DFT results

Sn2SSe3, sheet
functional: DFT-PBEsol
remark: doubtful
electron affinity χ: 5.35 eV

NbCo2Al in P4/mmm
functional: DFT-PBE
a: 2.795 Å
unit cell dimension c: 6.577 Å
crystal density: 7.684 g/cm³
average distance from each atom to its closest neighbor: 2.523 Å

HfZrSe4 in Pc
functional: MACE-MPA-0 (machine-learned potential)
ΔE_f: -1.19 eV/atom

In2PAs in I-42d, +1% uniaxial strain along [001]
functional: PET-MAD-S 1.6 (machine-learned potential)
atomic volume: 27.1 A^3/atom

alpha-Sr2VO4 in I4/mmm, under biaxial strain of +1.5% in the (110) plane
functional: DFT-r2SCAN
theoretical VBM–CBM gap: 0.00 eV
observed: Sr2VO4 (I4/mmm): band gap = 0.2 eV (film, optical conductivity)

In2GaAl2P5 in R3m, +1.2% uniaxial strain along [1-100]
functional: DFT-PBEsol
remark: doubtful
static relative permittivity: 12.4

Rb4MnPd3F12 in Cmmm
functional: PBE+U
magnetic moment per atom: 0.25 μB/atom

TiPdSi2 in Pmc21, under biaxial strain of +0.5% in the (100) plane
functional: DFT-r2SCAN
DOS near E_F (about ±0.2 eV): 0.372 states/eV per atom